{"compound": "monoclinic Al₃As₃N₈", "space_group": "Pm, No. 6", "method": "PBEsol", "volume [Å³/atom]": 11.8}
{"compound": "rhombohedral Zr₃S", "space_group": "R3̄c, No. 167", "method": "MACE-MPA-0 (machine-learned potential)", "volume [Å³/atom]": 21.6}
{"compound": "trigonal HfZrSnS₆", "space_group": "P3m1, No. 156", "method": "PBE+D3(BJ)", "volume [Å³/atom]": 21.9}
{"compound": "orthorhombic NaLiCu₂Se₂", "space_group": "Immm, No. 71", "method": "PET-OMat-S+D3(BJ) (machine-learned potential)", "volume [Å³/atom]": 23.5}
{"compound": "tetragonal LaScGe", "space_group": "I4/mmm, No. 139", "method": "PBEsol", "volume [Å³/atom]": 24.8}
{"compound": "trigonal Hg₃S₂Se", "space_group": "P3m1, No. 156", "method": "LDA", "volume [Å³/atom]": 25.8}
{"compound": "trigonal Si₆GeC₅", "space_group": "P31m, No. 157", "system": "+1.5% [112̄0] uniaxial strain", "method": "PET-MAD-S 1.6+D3(BJ) (machine-learned potential)", "volume [Å³/atom]": 11.7}
{"compound": "hexagonal CaHCl (calcium hydride chloride)", "space_group": "P6₃/mmc, No. 194", "method": "WC", "volume [Å³/atom]": 16.5, "experiment": "CaHCl (P4/nmm): volume = 16.96 Å³/atom (diffraction)"}
{"compound": "w-BN", "space_group": "P63mc", "system": "+0.5% uniaxial strain along [0001]", "method": "r2SCAN", "volume [Å³/atom]": 5.9, "experiment": "unstrained BN (F-43m): volume = 5.91 Å³/atom (diffraction)"}
{"compound": "AuGaAl", "space_group": "F-43m", "method": "revPBE", "volume [Å³/atom]": 19.3}
{"compound": "tetragonal SiTi₃Se₈", "space_group": "P4̄m2, No. 115", "system": "at a pressure of 1 GPa", "method": "PET-OMat-S (machine-learned potential)", "volume [Å³/atom]": 21.6}
{"compound": "trigonal ZrTiVN₃", "space_group": "P3m1, No. 156", "system": "+0.8% [11̄00] uniaxial strain", "method": "PBEsol", "volume [Å³/atom]": 9.9}
{"compound": "rhombohedral GaB₆As₅Sb₂", "space_group": "R3m, No. 160", "method": "revPBE+D3(BJ)", "volume [Å³/atom]": 15.7}
{"compound": "NaAlNBr", "space_group": "R3m", "system": "at 1 GPa", "method": "PET-MAD-S 1.6 (machine-learned potential)", "volume [Å³/atom]": 22.3}
{"compound": "monoclinic Ce₃HfO₈", "space_group": "C2/m, No. 12", "method": "r2SCAN", "volume [Å³/atom]": 12.7}
{"compound": "monoclinic SnGe₂Si₃N₈", "space_group": "Pm, No. 6", "system": "-1% [001] uniaxial strain", "method": "PBE", "volume [Å³/atom]": 12.2}